DFT results

EV93 predicts that lithium thiogallate (LiGaS₂) (#122) (at the lattice parameters of LiInS₂) has a mean electronic relative permittivity of 4.395, a long-wavelength refractive index (mean over directions) of 2.096 and a birefringence (extraordinary less ordinary index) of 0.129.
SOGGA11 gives Be₂CdZn₂Se₅ (#160) a mean electronic relative permittivity of 6.656 and a long-wavelength refractive index (mean over directions) of 2.580.
DFT (PBEsol) predicts that Rb₂Li₄PSb (#25) (remark: doubtful) has a mean electronic relative permittivity of 6.265 and a long-wavelength refractive index (mean over directions) of 2.503.
N12 predicts that PtPbF₆ (#148) (at the lattice parameters of PdPbF₆) has a mean electronic relative permittivity of 3.129 and a long-wavelength refractive index (mean over directions) of 1.769.
r2SCAN meta-GGA gives K₃InBr₄ (#139) a mean electronic relative permittivity of 3.210 and a long-wavelength refractive index (mean over directions) of 1.792.
DFT (PBEsol) predicts that Ca₂Bi₂O₇ (#12) (remark: doubtful) has a mean electronic relative permittivity of 4.707 and a long-wavelength refractive index (mean over directions) of 2.170.
r²SCAN+D4 predicts that Cd3ZnS4 (R3m) has a mean electronic relative permittivity of 5.510 and a long-wavelength refractive index (mean over directions) of 2.347.
DFT (PBEsol) predicts that Ag2Al2S3O (Pc) has a mean electronic relative permittivity of 5.841 and a long-wavelength refractive index (mean over directions) of 2.417.
DFT (PBEsol) predicts that potassium sodium niobate (KNaNb₂O₆) (#160) has a mean electronic relative permittivity of 5.445, a long-wavelength refractive index (mean over directions) of 2.333 and a birefringence (extraordinary less ordinary index) of -0.089. In experiments on KNaNb2O6 (alloy, Amm2), the electronic permittivity is 4.8 (99% dense, 295 K, oscillator fit to infrared reflectivity and THz spectra). In experiments on Na0.5K0.5NbO3 (alloy, Amm2), the refractive index is 2.23 (film, at 670 nm, along c, 298 K, approximate value, waveguide refractometry).
DFT (PBEsol) predicts that Li2SrSe2 (P-3m1) has a mean electronic relative permittivity of 4.925, a long-wavelength refractive index (mean over directions) of 2.219 and a birefringence (extraordinary less ordinary index) of -0.005.
r²SCAN+D3(BJ) predicts that Rb₂PdSe₂ (#71) (at the lattice parameters of Cs₂PdSe₂) has a mean electronic relative permittivity of 5.531 and a long-wavelength refractive index (mean over directions) of 2.352.
DFT (PBEsol) gives KInMo2O8 (P-3m1) a mean electronic relative permittivity of 3.102 and a long-wavelength refractive index (mean over directions) of 1.761.
r2SCAN meta-GGA predicts that Cd₂ScIn₃O₈ (#166) has a mean electronic relative permittivity of 4.273, a long-wavelength refractive index (mean over directions) of 2.067 and a birefringence (extraordinary less ordinary index) of 0.004.
DFT (PBEsol) predicts that Sr2TlInBr5Cl (P1) has a mean electronic relative permittivity of 3.578 and a long-wavelength refractive index (mean over directions) of 1.892.
DFT (PBEsol) gives Cs₃RbPd₂Se₄ (#5) (remark: doubtful) a mean electronic relative permittivity of 6.640 and a long-wavelength refractive index (mean over directions) of 2.577.
r²SCAN+D3(BJ)-ATM predicts that scheelite-type LuVO4 (I41/a) (-0.5% biaxial strain in the (110) plane) has a mean electronic relative permittivity of 4.864 and a long-wavelength refractive index (mean over directions) of 2.206.
HLE16 gives Ca₄H₆BrCl (#12) (biaxial ε_∥ = +0.75%, (010) plane) a mean electronic relative permittivity of 4.135 and a long-wavelength refractive index (mean over directions) of 2.033.
HLE16 gives chalcopyrite zinc germanium phosphide (#122) (sheared by +3.38% between the [100] and [001] axes) a mean electronic relative permittivity of 9.054 and a long-wavelength refractive index (mean over directions) of 3.009. Experiment gives unstrained ZnGeP2 (chalcopyrite, I-42d) an electronic permittivity of 10.07 and a refractive index of 3.09.
DFT-LDA gives γ-magnesium orthosilicate a mean electronic relative permittivity of 3.091, a long-wavelength refractive index (mean over directions) of 1.758 and a birefringence (extraordinary less ordinary index) of 0.000. As measured, Mg2SiO4 (forsterite) has a refractive index of 1.67 (at 589 nm, single value for birefringent crystal). As measured, Mg2SiO4 (forsterite, Pnma) has a size of the birefringence of 0.035 (at 589 nm, gamma minus alpha).
DFT (PBEsol) predicts that Ga₂AlBAs₄ (#111) (remark: doubtful) has a mean electronic relative permittivity of 13.13 and a long-wavelength refractive index (mean over directions) of 3.623.
DFT (PBEsol) predicts that strontium arsenide (Sr₃As₂) (#164) (at the lattice parameters of Ca₃As₂) (remark: doubtful) has a mean electronic relative permittivity of 9.192 and a long-wavelength refractive index (mean over directions) of 3.032.
DFT-LDA gives Be₃HgTe₄ (#215) (biaxial ε_∥ = -1.5%, (110) plane) (remark: doubtful) a mean electronic relative permittivity of 9.336 and a long-wavelength refractive index (mean over directions) of 3.055.
r²SCAN+D3(BJ)-ATM predicts that Rb2PdOSe (Imm2) (remark: doubtful: differences from other cells or methods may come from unequal k-meshes, smearings or other settings) has a mean electronic relative permittivity of 4.993.
r2SCAN meta-GGA gives SrCaSn₂Te₂S₂ (#10) (remark: doubtful) a mean electronic relative permittivity of 9.041 and a long-wavelength refractive index (mean over directions) of 3.007.